Computed values

Formula & Symmetry & Case & Functional & Remark & Result & measured \\
\hline
HfSe2 & Pa-3 & - & PBE+D3(BJ) & - & polycrystalline shear modulus in the Voigt-Reuss-Hill approximation 32.38 GPa; Young's modulus (Voigt–Reuss–Hill average) 87.01 GPa; energy relative to the 1T phase 289.8 meV atom⁻¹; VRH Poisson's ratio 0.344; polycrystalline longitudinal sound velocity 4.124 km s⁻¹; transverse acoustic velocity v$_{T}$ in polycrystalline form 2.014 km s⁻¹ & - \\
AgAsGe & No. 131 & - & PET-OMAD-S (machine-learned potential) & - & polycrystalline shear modulus in the Voigt-Reuss-Hill approximation 12.85 GPa; Young's modulus (Voigt–Reuss–Hill average) 36.22 GPa; elastic tensor component C$_{11}$ 137.9 GPa; elastic tensor component C$_{12}$ 42.78 GPa; elastic tensor component C$_{13}$ 38.67 GPa; elastic tensor component C$_{33}$ 95.76 GPa & - \\
AlGaNP & No. 156 & - & MACE-MPA-0+D3(BJ) (machine-learned potential) & - & polycrystalline shear modulus in the Voigt-Reuss-Hill approximation 40.94 GPa; Young's modulus (Voigt–Reuss–Hill average) 107.1 GPa; elastic tensor component C$_{11}$ 141.3 GPa; elastic tensor component C$_{12}$ 66.36 GPa; elastic tensor component C$_{13}$ 57.72 GPa; elastic tensor component C$_{33}$ 197.7 GPa & - \\
Al$_{5}$Cr & No. 182 & - & MACE-MPA-0 (machine-learned potential) & - & polycrystalline shear modulus in the Voigt-Reuss-Hill approximation 50.75 GPa; Young's modulus (Voigt–Reuss–Hill average) 127.2 GPa; elastic tensor component C$_{11}$ 153.1 GPa; elastic tensor component C$_{12}$ 60.86 GPa; elastic tensor component C$_{13}$ 46.89 GPa; elastic tensor component C$_{33}$ 157.5 GPa & - \\
BaO$_{6}$Sc$_{2}$Zr & No. 14 & - & MACE-MPA-0 (machine-learned potential) & - & polycrystalline shear modulus in the Voigt-Reuss-Hill approximation 38.69 GPa; Young's modulus (Voigt–Reuss–Hill average) 102.6 GPa & - \\
CdHg$_{2}$Te$_{3}$ & No. 21 & - & MACE-MPA-0 (machine-learned potential) & - & polycrystalline shear modulus in the Voigt-Reuss-Hill approximation 13.56 GPa; Young's modulus (Voigt–Reuss–Hill average) 36.11 GPa & - \\
As$_{2}$In$_{4}$PSb & No. 8 & - & PBE & doubtful & polycrystalline shear modulus in the Voigt-Reuss-Hill approximation 24.22 GPa; Young's modulus (Voigt–Reuss–Hill average) 61.97 GPa; VRH Poisson's ratio 0.280; theoretical Vickers hardness (H$_{v}$, empirical model) 3.657 GPa; polycrystalline longitudinal sound velocity 3.901 km s⁻¹; transverse acoustic velocity v$_{T}$ in polycrystalline form 2.158 km s⁻¹ & - \\
AlAsGaSb & No. 156 & - & PET-MAD-S 1.6 (machine-learned potential) & - & polycrystalline shear modulus in the Voigt-Reuss-Hill approximation 33.98 GPa; Young's modulus (Voigt–Reuss–Hill average) 85.63 GPa; elastic tensor component C$_{11}$ 108.6 GPa; elastic tensor component C$_{12}$ 41.23 GPa; elastic tensor component C$_{13}$ 26.25 GPa; elastic tensor component C$_{33}$ 130.6 GPa & - \\
Fe$_{2}$NiO$_{6}$Sr$_{3}$ & No. 123 & - & SevenNet-l3i5 (machine-learned potential) & - & polycrystalline shear modulus in the Voigt-Reuss-Hill approximation 47.85 GPa; Young's modulus (Voigt–Reuss–Hill average) 122.2 GPa; elastic tensor component C$_{11}$ 168.8 GPa; elastic tensor component C$_{12}$ 94.26 GPa; elastic tensor component C$_{13}$ 41.76 GPa; elastic tensor component C$_{33}$ 142.7 GPa & - \\
O$_{4}$SiTi & No. 65 & - & SevenNet-l3i5+D3(BJ) (machine-learned potential) & - & polycrystalline shear modulus in the Voigt-Reuss-Hill approximation 136.2 GPa; Young's modulus (Voigt–Reuss–Hill average) 342.3 GPa; VRH Poisson's ratio 0.256; polycrystalline longitudinal sound velocity 9.913 km s⁻¹; transverse acoustic velocity v$_{T}$ in polycrystalline form 5.676 km s⁻¹; elastic-constant Debye temperature T$_{D}$ 897.3 K & - \\
BLaNi$_{2}$O$_{6}$ & No. 155 & - & MACE-MPA-0 (machine-learned potential) & doubtful: it relaxed to a cell whose proportions differ from the given one's by over 8% & polycrystalline shear modulus in the Voigt-Reuss-Hill approximation 38.49 GPa; Young's modulus (Voigt–Reuss–Hill average) 104.9 GPa; elastic tensor component C$_{11}$ 266.4 GPa; elastic tensor component C$_{12}$ 153.9 GPa; elastic tensor component C$_{13}$ 60.73 GPa; elastic tensor component C$_{33}$ 152.2 GPa & - \\
AlLaNb$_{2}$O$_{8}$ & No. 5 & - & MACE-MPA-0+D3(BJ) (machine-learned potential) & - & polycrystalline shear modulus in the Voigt-Reuss-Hill approximation 46.98 GPa; Young's modulus (Voigt–Reuss–Hill average) 120.9 GPa & - \\
GeScZn & No. 189 & - & PET-OMat-S (machine-learned potential) & - & polycrystalline shear modulus in the Voigt-Reuss-Hill approximation 36.63 GPa; Young's modulus (Voigt–Reuss–Hill average) 96.06 GPa; elastic tensor component C$_{11}$ 123.8 GPa; elastic tensor component C$_{12}$ 75.85 GPa; elastic tensor component C$_{13}$ 54.80 GPa; elastic tensor component C$_{33}$ 145.2 GPa & - \\
Sr2MnCoO6 & P4/mmm & - & PET-OMat-S (machine-learned potential) & - & polycrystalline shear modulus in the Voigt-Reuss-Hill approximation 69.00 GPa; Young's modulus (Voigt–Reuss–Hill average) 174.2 GPa; elastic tensor component C$_{11}$ 191.0 GPa; elastic tensor component C$_{12}$ 89.15 GPa; elastic tensor component C$_{13}$ 90.72 GPa; elastic tensor component C$_{33}$ 175.2 GPa & - \\
Co$_{2}$IrNi & No. 166 & - & PET-OMat-S (machine-learned potential) & not the ground state & polycrystalline shear modulus in the Voigt-Reuss-Hill approximation 115.5 GPa; Young's modulus (Voigt–Reuss–Hill average) 291.3 GPa; elastic tensor component C$_{11}$ 408.5 GPa; elastic tensor component C$_{12}$ 130.8 GPa; elastic tensor component C$_{13}$ 94.73 GPa; elastic tensor component C$_{33}$ 375.0 GPa & - \\
AlIn$_{2}$Sb$_{3}$ & No. 119 & - & PBE & doubtful & polycrystalline shear modulus in the Voigt-Reuss-Hill approximation 20.87 GPa; Young's modulus (Voigt–Reuss–Hill average) 53.31 GPa; elastic tensor component C$_{11}$ 70.16 GPa; elastic tensor component C$_{12}$ 21.07 GPa; elastic tensor component C$_{13}$ 29.33 GPa; elastic tensor component C$_{33}$ 59.13 GPa & - \\
GaO$_{4}$V & No. 65 & - & PET-OMAD-S (machine-learned potential) & - & polycrystalline shear modulus in the Voigt-Reuss-Hill approximation 92.46 GPa; Young's modulus (Voigt–Reuss–Hill average) 239.2 GPa & - \\
C$_{2}$MoSi & No. 156 & - & PET-MAD-S 1.6 (machine-learned potential) & - & polycrystalline shear modulus in the Voigt-Reuss-Hill approximation 82.02 GPa; Young's modulus (Voigt–Reuss–Hill average) 218.1 GPa; elastic tensor component C$_{11}$ 355.5 GPa; elastic tensor component C$_{12}$ 124.9 GPa; elastic tensor component C$_{13}$ 127.2 GPa; elastic tensor component C$_{33}$ 466.4 GPa & - \\
hcp Ni & No. 194 & - & EAM (force field) & - & polycrystalline shear modulus in the Voigt-Reuss-Hill approximation 78.89 GPa; Young's modulus (Voigt–Reuss–Hill average) 205.9 GPa; E − E$_{fcc}$ 2.40 meV atom⁻¹; VRH Poisson's ratio 0.305; polycrystalline longitudinal sound velocity 5.606 km s⁻¹; transverse acoustic velocity v$_{T}$ in polycrystalline form 2.969 km s⁻¹ & Ni (Fm-3m): Poisson's ratio 0.31 (polycrystal, 295 K), longitudinal speed of sound 5600 m/s, or 5.6 km/s (298 K), transverse speed of sound 2960 m/s (from measured elastic properties); Ni (fcc, Fm-3m): shear modulus 79 GPa (polycrystal), Young's modulus 210 GPa \\
RuSi & No. 198 & lattice parameters set to CoSi values & PET-MAD-S 1.6 (machine-learned potential) & - & polycrystalline shear modulus in the Voigt-Reuss-Hill approximation 189.2 GPa; Young's modulus (Voigt–Reuss–Hill average) 500.2 GPa; elastic tensor component C$_{11}$ 713.6 GPa; elastic tensor component C$_{12}$ 344.9 GPa; elastic tensor component C$_{44}$ 192.5 GPa; VRH Poisson's ratio 0.322 & - \\
NbP & No. 109 & - & PBE & - & polycrystalline shear modulus in the Voigt-Reuss-Hill approximation 108.3 GPa; Young's modulus (Voigt–Reuss–Hill average) 272.6 GPa; elastic tensor component C$_{11}$ 334.5 GPa; elastic tensor component C$_{12}$ 137.1 GPa; elastic tensor component C$_{13}$ 125.5 GPa; elastic tensor component C$_{33}$ 260.6 GPa & C11 350 GPa (tetragonal non-centrosymmetric, single crystal, 77 K, ultrasound pulse-echo), C33 280 GPa (tetragonal, 1.8 K, ultrasound pulse-echo with density) \\
C$_{2}$SiSn & No. 160 & - & SevenNet-0 (machine-learned potential) & - & polycrystalline shear modulus in the Voigt-Reuss-Hill approximation 89.85 GPa; Young's modulus (Voigt–Reuss–Hill average) 232.2 GPa; elastic tensor component C$_{11}$ 334.3 GPa; elastic tensor component C$_{12}$ 136.1 GPa; elastic tensor component C$_{13}$ 97.00 GPa; elastic tensor component C$_{33}$ 347.2 GPa & - \\
Ge$_{2}$Si$_{2}$TaTi & No. 22 & - & PET-OMAD-S (machine-learned potential) & - & polycrystalline shear modulus in the Voigt-Reuss-Hill approximation 107.4 GPa; Young's modulus (Voigt–Reuss–Hill average) 259.6 GPa; VRH Poisson's ratio 0.208; polycrystalline longitudinal sound velocity 6.035 km s⁻¹; transverse acoustic velocity v$_{T}$ in polycrystalline form 3.664 km s⁻¹; elastic-constant Debye temperature T$_{D}$ 490.0 K & - \\
Co7Rh & Amm2 & - & MACE-MPA-0 (machine-learned potential) & - & polycrystalline shear modulus in the Voigt-Reuss-Hill approximation 94.63 GPa; Young's modulus (Voigt–Reuss–Hill average) 246.3 GPa; VRH Poisson's ratio 0.301; polycrystalline longitudinal sound velocity 5.965 km s⁻¹; transverse acoustic velocity v$_{T}$ in polycrystalline form 3.180 km s⁻¹; elastic-constant Debye temperature T$_{D}$ 469.5 K & - \\